[rev-vdW-DF2] Au2TeBr6 (space group R-3): elastic stiffness c13 = 10.77 GPa, elastic stiffness c33 = 23.99 GPa, elastic stiffness c44 = 5.25 GPa, ν (Hill average) = 0.381
[DFT (PBEsol)] rutile VO2: elastic stiffness c13 = 164.5 GPa, elastic stiffness c33 = 435.6 GPa, elastic stiffness c44 = 134.3 GPa, highest spin moment of any atom = 1.016 μ_B, ν (Hill average) = 0.293
[DFT (r2SCAN)] tetragonal ZrCdAl2 (space group P4/mmm): elastic stiffness c13 = 55.85 GPa, elastic stiffness c33 = 189.9 GPa, elastic stiffness c44 = 68.20 GPa, ν (Hill average) = 0.223, polycrystalline P-wave velocity = 5.821 km s⁻¹, polycrystalline transverse sound velocity = 3.475 km s⁻¹
[DFT (r2SCAN)] B6P3AsSb2 (space group P3m1): elastic stiffness c13 = 38.66 GPa, elastic stiffness c33 = 348.0 GPa, elastic stiffness c44 = 113.7 GPa, ν (Hill average) = 0.147, calculated Vickers hardness (empirical relation) = 18.93 GPa, polycrystalline P-wave velocity = 8.060 km s⁻¹
[PBEsol+D3] rhombohedral RbLaS2 (space group R-3m): elastic stiffness c13 = 23.72 GPa, elastic stiffness c33 = 64.68 GPa, elastic stiffness c44 = 22.38 GPa, ν (Hill average) = 0.257, polycrystalline P-wave velocity = 4.202 km s⁻¹, polycrystalline transverse sound velocity = 2.402 km s⁻¹
[hybrid DFT (HSE06)] gamma-MoC (space group P-6m2): elastic stiffness c13 = 180.4 GPa, elastic stiffness c33 = 963.3 GPa, elastic stiffness c44 = 295.7 GPa, ν (Hill average) = 0.214, polycrystalline P-wave velocity = 9.269 km s⁻¹, polycrystalline transverse sound velocity = 5.591 km s⁻¹; vs observed: MoC (hexagonal): Poisson's ratio 0.204
[DFT (r2SCAN)] Pb2MgSi2O7 (space group P-421m): elastic stiffness c13 = 51.52 GPa, elastic stiffness c33 = 131.0 GPa, elastic stiffness c44 = 37.16 GPa, ν (Hill average) = 0.295, polycrystalline P-wave velocity = 4.743 km s⁻¹, polycrystalline transverse sound velocity = 2.558 km s⁻¹
[DFT (r2SCAN)] hexagonal BaAu2 (space group P6/mmm): elastic stiffness c13 = 32.46 GPa, elastic stiffness c33 = 52.87 GPa, elastic stiffness c44 = 20.55 GPa, ν (Hill average) = 0.344, polycrystalline P-wave velocity = 2.696 km s⁻¹, polycrystalline transverse sound velocity = 1.314 km s⁻¹
[r2SCAN+rVV10] Zr2TiS6 (space group P-31m): elastic stiffness c13 = 9.23 GPa, elastic stiffness c33 = 39.56 GPa, elastic stiffness c44 = 10.77 GPa, ν (Hill average) = 0.224
[DFT (PBEsol)] tetragonal Nb3Fe2Au (space group P4/mmm): elastic stiffness c13 = 178.0 GPa, elastic stiffness c33 = 304.7 GPa, elastic stiffness c44 = 81.70 GPa, highest spin moment of any atom = 0.256 μ_B, ν (Hill average) = 0.357, polycrystalline P-wave velocity = 5.269 km s⁻¹
[DFT-LDA] hexagonal RhCo6Pt (space group P-6m2): elastic stiffness c13 = 162.7 GPa, elastic stiffness c33 = 493.9 GPa, elastic stiffness c44 = 113.9 GPa, highest spin moment of any atom = 1.657 μ_B, magnetocrystalline anisotropy K per atom (K > 0 for an easy axis) = 0.115 meV atom⁻¹, magnetocrystalline anisotropy energy density (positive for an easy axis) = 1.657 MJ/m³
[DFT (r2SCAN)] tetragonal LaVMnP2 (space group I-4m2) (remark: doubtful): elastic stiffness c13 = 63.37 GPa, elastic stiffness c33 = 123.7 GPa, elastic stiffness c44 = 44.89 GPa, highest spin moment of any atom = 3.413 μ_B, orbital magnetic moment μL of the most magnetic species = 0.018 μ_B, ν (Hill average) = 0.276
[DFT (PBEsol)] hexagonal KYS2 (space group P63/mmc): elastic stiffness c13 = 23.99 GPa, elastic stiffness c33 = 79.44 GPa, elastic stiffness c44 = 25.92 GPa, ν (Hill average) = 0.240, polycrystalline P-wave velocity = 5.174 km s⁻¹, polycrystalline transverse sound velocity = 3.024 km s⁻¹
[DFT (PBEsol)] tetragonal Ta2CrZn (space group P4/mmm): elastic stiffness c13 = 161.6 GPa, elastic stiffness c33 = 237.7 GPa, elastic stiffness c44 = 63.10 GPa, ν (Hill average) = 0.347, polycrystalline P-wave velocity = 4.686 km s⁻¹, polycrystalline transverse sound velocity = 2.267 km s⁻¹
[DFT (r2SCAN)] rhombohedral TaV3O8 (space group R-3), lattice parameters set to TaIr3O8 values: elastic stiffness c13 = 169.2 GPa, elastic stiffness c33 = 266.8 GPa, elastic stiffness c44 = 55.01 GPa, highest spin moment of any atom = 1.267 μ_B, ν (Hill average) = 0.397, polycrystalline P-wave velocity = 6.643 km s⁻¹
[DFT (r2SCAN)] hcp Co (space group P63/mmc): elastic stiffness c13 = 123.2 GPa, elastic stiffness c33 = 393.5 GPa, elastic stiffness c44 = 85.20 GPa, highest spin moment of any atom = 1.816 μ_B, ν (Hill average) = 0.338, polycrystalline P-wave velocity = 5.961 km s⁻¹; vs observed: C13 103 GPa (hexagonal, single crystal, 298 K, adiabatic), C33 358 GPa (hexagonal, 298 K), C44 75.5 GPa (hcp, single crystal, 298 K), ordered moment 1.71 μB (powder, for Co), Poisson's ratio 0.32 (α (hexagonal)), longitudinal speed of sound 5.73 km/s (298 K)
[hybrid DFT (HSE06)] tetragonal AlPd2Cu (space group P4/mmm): elastic stiffness c13 = 145.5 GPa, elastic stiffness c33 = 195.9 GPa, elastic stiffness c44 = 93.47 GPa, ν (Hill average) = 0.327, polycrystalline P-wave velocity = 5.179 km s⁻¹, polycrystalline transverse sound velocity = 2.628 km s⁻¹
[DFT (PBEsol)] Cs3Au2I (space group P4/mmm): elastic stiffness c13 = 9.20 GPa, elastic stiffness c33 = 21.64 GPa, elastic stiffness c44 = 8.89 GPa, ν (Hill average) = 0.252, polycrystalline P-wave velocity = 1.968 km s⁻¹, polycrystalline transverse sound velocity = 1.133 km s⁻¹
[DFT (r2SCAN)] hexagonal Mn6ZnGe (space group P-6m2): elastic stiffness c13 = 31.99 GPa, elastic stiffness c33 = 152.2 GPa, elastic stiffness c44 = 60.09 GPa, highest spin moment of any atom = 3.808 μ_B, ν (Hill average) = 0.180, polycrystalline P-wave velocity = 4.571 km s⁻¹
[DFT (PBEsol)] rhombohedral Mg2ZrGeO6 (space group R3): elastic stiffness c13 = 114.2 GPa, elastic stiffness c33 = 296.7 GPa, elastic stiffness c44 = 102.1 GPa, ν (Hill average) = 0.274, polycrystalline P-wave velocity = 8.053 km s⁻¹, polycrystalline transverse sound velocity = 4.495 km s⁻¹
[DFT (PBEsol)] rhombohedral Ag3Mn3VSe8 (space group R-3m): elastic stiffness c13 = 56.89 GPa, elastic stiffness c33 = 89.47 GPa, elastic stiffness c44 = 15.12 GPa, highest spin moment of any atom = 3.641 μ_B, ν (Hill average) = 0.372, polycrystalline P-wave velocity = 3.748 km s⁻¹
[rVV10] SrPb2Br6 (space group R-3m): elastic stiffness c13 = 14.32 GPa, elastic stiffness c33 = 19.46 GPa, elastic stiffness c44 = 9.07 GPa, ν (Hill average) = 0.316
[rev-vdW-DF2] rhombohedral YOI (space group R-3m): elastic stiffness c13 = 12.04 GPa, elastic stiffness c33 = 45.76 GPa, elastic stiffness c44 = 9.51 GPa, ν (Hill average) = 0.271
[DFT (PBEsol)] Mg2Cd3S4Se (space group I-4m2): elastic stiffness c13 = 51.51 GPa, elastic stiffness c33 = 69.05 GPa, elastic stiffness c44 = 25.39 GPa, ν (Hill average) = 0.366, polycrystalline P-wave velocity = 4.487 km s⁻¹, polycrystalline transverse sound velocity = 2.065 km s⁻¹